DFT results

F3 Ga1 (space group R$\bar{3}$m) by GLLB-SC (remark: doubtful) → harmonic mean of the directional hole effective masses 0.550 m0
(110) Ba2 Nb1 O6 Y1 surface (space group Fm$\bar{3}$m), thickness t = 8.9 Å by DFT-r2SCAN → electron affinity 2.78 eV
N5 Zr4, film, in (100) orientation,, thickness ≈ 11 Å by DFT-r2SCAN → DOS near E$_F$ (about ±0.2 eV) 0.154 states/eV per atom
AlB5N6 (space group C2), (100) surface, 4.0 Å film by MACE-MPA-0 (machine-learned potential) → surface formation energy 1.90 J/m^2
Co1 Ni2 Zn1 (space group R$\bar{3}$m) by DFT-PBEsol → longitudinal wave speed c$_L$ in a polycrystal 5.817 km s⁻¹, transverse acoustic velocity v$_T$ in polycrystalline form 3.028 km s⁻¹, Debye temperature (elastic) 454.4 K
Rb2AgPS4 (space group P-1), neutral S vacancy (site 2 of 4), 32-atom cell by DFT-HSE06 → computed max. energy gap near E$_F$ 3.275 eV, computed HOMO-LUMO gap 3.275 eV [measured: undoped Rb2AgPS4 (P-1): band gap 2.6 eV (298 K, diffuse reflectance)]
Bi2 Cl1 O4 Yb1 (space group P4/mmm), neutral Cl self-interstitial (Cl$_{\mathrm{i}}$), 32-atom supercell, referenced to the pure elements by TPSS (remark: doubtful: it includes the strain energy of another functional's geometry) → defect formation energy 2.14 eV
Au3 Cu8 (space group C2/m) by DFT-HSE06 → computed E$_{gap}$ 0.00 eV
(100) layered perovskite K$_2$ZnF$_4$ surface, thickness t = 10.2 Å by DFT-PBEsol → computed E$_g$^dir 4.450 eV
Se1 Ta2 (space group P4/nmm), substitutional Pt on the Ta site (Pt$_{\mathrm{Ta}}$) (13-fold site), 1 out of 16 by r²SCAN+D3(BJ)-ATM → DOS near E$_F$ (about ±0.4 eV) 0.472 states/eV per atom
Ca3 Ga4 Ni2 (space group C2/m) by DFT-PBEsol → lowest optical phonon frequency at Γ (imaginary shown as negative) 44.52 cm⁻¹
(010) Cu3 Nb2 O8 surface (space group P$\bar{1}$), thickness t = 4.8 Å by DFT-r2SCAN (remark: not the ground state) → VBM depth below vacuum 8.19 eV
2H-WS2 (space group P63/mmc), Te substituting for W, 1 in 8 by GFN1-xTB (tight binding) (remark: doubtful: it relaxed to a cell whose proportions differ from the given one's by over 8%) → computed max. energy gap near E$_F$ 0.246 eV, computed HOMO-LUMO gap 0.061 eV [measured: undoped WS2 (2H, P63/mmc): band gap 1.4 eV (bulk, indirect)]
Ir5 Mn1 V4 (space group P4/mmm), substitutional Ta on the vanadium site (Ta$_{\mathrm{V}}$) (site 2 of 2), Ta doping level: 25% by AM05 → DOS near E$_F$ (about ±0.4 eV) 1.058 states/eV per atom, spin polarization near the Fermi level 4.05 %, total spin moment m$_s$ of the cell 2.815 μ_B, maximum local spin moment 2.699 μ_B
(010) O4 W1 Y1 surface (space group Cmmm), thickness t = 10.3 Å by DFT-PBEsol → electron work function 3.75 eV
In4 Ir1 Sr1 (space group Pmma), substitutional Zn on the In site (Zn$_{\mathrm{In}}$) (next to 2 Ir), 1 out of 16 by DFT-HSE06 (remark: doubtful: it includes the strain energy of another functional's geometry) → substitution energy 0.07 eV